Ti3NbAl12 (Im-3m)
functional: MACE-MPA-0 (machine-learned potential)
bulk modulus B: 118 GPa

HfTa2Al2, (100) thin film, about 11 Å thick, orientation given in the ordered crystal's axes, with gallium in place of the outermost aluminum
functional: DFT-HSE06
theoretical band gap: 0.0 eV

Ta4Ru5Zn (#123)
functional: DFT-r2SCAN
cell parameter a: 3.158 Å
lattice constant c: 15.31 Å
density: 14.08 g/cm^3
nearest-neighbor distance averaged over all atoms: 2.684 Å
minimum nearest-neighbour distance: 2.632 Å

Hf2Ge (#140), Sb_{Hf} defect, on 1 of 16 sublattice sites
functional: optB88-vdW
density of states N(E) averaged over approximately E_F ± 0.4 eV: 0.417 states/eV per atom

RuPtGa2 (#123), Ga_{Ru}^0 defect, supercell size: 32 atoms
functional: DFT-r2SCAN
remark: doubtful: the average over energy may be far from the value at the Fermi level itself, and can even change the other way
density of states N(E) averaged over approximately E_F ± 0.4 eV: 0.324 states/eV per atom

Sr2PtNiO6 (#148)
functional: DFT (LDA)
theoretical band gap: 0.0 eV

Sc2Ni6B(111) slab (#225), 13.0 Å thick film
functional: PET-OMat-S (machine-learned potential)
specific surface energy: 1.7 J/m2

Ti6NO (R-3), neutral N vacancy, 32-atom cell
functional: DFT-r2SCAN
average outward relaxation of the first-neighbor shell around the defect: 0.006 Å
displacement d_max of the most displaced host atom: 0.061 Å

ScAsTe (P4/nmm), neutral Te vacancy, 24-atom cell
functional: HSE12s
remark: doubtful
density of states N(E) averaged over approximately E_F ± 0.4 eV: 0.177 states/eV per atom

FrAgS (#63), Fr_{i}^0 defect, 24-atom cell, chemical potentials of the pure elements
functional: GAM
remark: doubtful: it includes the strain energy of another functional's geometry
defect formation energy: 3.5 eV

Co4Al3Ga5 (#215)
functional: DFT-PBEsol
density of states N(E) averaged over approximately E_F ± 0.4 eV: 0.609 states/eV per atom
ΔE_mix vs. Fm-3m CoAl2 and Fm-3m CoGa2: -10.13 meV atom⁻¹

Sc3In2GaN6 (#38), v_{N}^0 defect (site 1 of 6), 24-atom cell, chemical potentials of the pure elements
functional: DFT-r2SCAN
defect formation energy: 2.7 eV

Na2ZnSnS4 (#121)
functional: TASK
CBM effective mass: 0.45 m0

Pb4SSe3 (#65), I_{Se} defect (site 1 of 2), on 1 of 12 sublattice sites
functional: DFT-HSE06
theoretical energy of the lowest unoccupied state relative to the highest occupied state: 0.000 eV

Au2AgZn (#123)
functional: DFT-r2SCAN
volume: 17 A^3/atom

Zr4AuGa (P4/mcc)
functional: DFT-HSE06
density of states N(E) averaged over approximately E_F ± 0.4 eV: 0.933 states/eV per atom

V4Pd (Fmmm)
functional: DFT-r2SCAN
formation energy per atom: -0.1 eV/atom

VCoAs (#62)
functional: DFT (LDA)
magnetic moment per atom: 0.1 μB/atom

SiC2N4 (#224), Cd_{Si} defect, on 1 of 4 sublattice sites
functional: DFT-PBEsol
average distance from the dopant site to its 4 nearest neighbors: 2.144 Å
relative change in mean atomic volume: -0.341 %

V2CrS6 (C2/m), sheet, 1 layer
functional: GAM
density of states N(E) averaged over approximately E_F ± 0.2 eV: 0.502 states/eV per atom
spin polarization around the Fermi energy: 88.27 %
largest local magnetic moment (spin contribution): 2.822 μ_B

V4W3Cr(110) slab (#123), 6.4 Å thick film
functional: SevenNet-l3i5 (machine-learned potential)
specific surface energy: 3.3 J/m2

CdHg4STe4 (Imm2), (100) surface, 9.0 Å film
functional: DFT-r2SCAN
specific surface energy: 0.2 J/m2

TaMoS3Se (#8)
functional: HISS
density of states N(E) averaged over approximately E_F ± 0.2 eV: 0.308 states/eV per atom

Zr3TiO8 (#121), v_{Zr}^0 defect (8-fold site), supercell size: 24 atoms
functional: DFT-HSE06
theoretical largest gap near E_F: 2.260 eV
theoretical energy of the lowest unoccupied state relative to the highest occupied state: 0.681 eV
total spin magnetic moment of the cell: 4 μ_B
largest local magnetic moment (spin contribution): 0.686 μ_B

La4SnSb2 (#122), Ga_{Sn} defect, on 1 of 4 sublattice sites
functional: DFT-PBEsol
density of states N(E) averaged over approximately E_F ± 0.4 eV: 0.861 states/eV per atom

B2PSb(11-20) slab (#160), 8.6 Å thick film
functional: DFT-PBEsol
specific surface energy: 1.3 J/m2

BaNb4O6 (#65), Cl_{O} defect (4-fold site), on 1 of 18 sublattice sites
functional: MACE-MPA-0 (machine-learned potential)
ΔE_sub: 4.9 eV

CuAu2Te4(110) slab (#12), 7.9 Å thick film
functional: DFT-HSE06
WF: 5.1 eV

Cu2ZnI4 (I-42m), (101) surface, 5.3 Å film
functional: DFT-HSE06
theoretical smallest valence-to-conduction band gap at the same k-point: 3.727 eV
observed: Cu2ZnI4 (I-42m): band gap = 3.1 eV (film, optical absorption)

YTlGeBr6 (P312), (11-20) surface, 7.2 Å film
functional: mBEEF
EA: 3.3 eV

HgZnS2(010) slab (#33), 15.9 Å thick film
functional: DFT-PBEsol
specific surface energy: 0.3 J/m2

Ti4Nb4Rh (#139), v_{Ti}^0 defect, supercell size: 27 atoms
functional: BLYP
density of states N(E) averaged over approximately E_F ± 0.4 eV: 1.317 states/eV per atom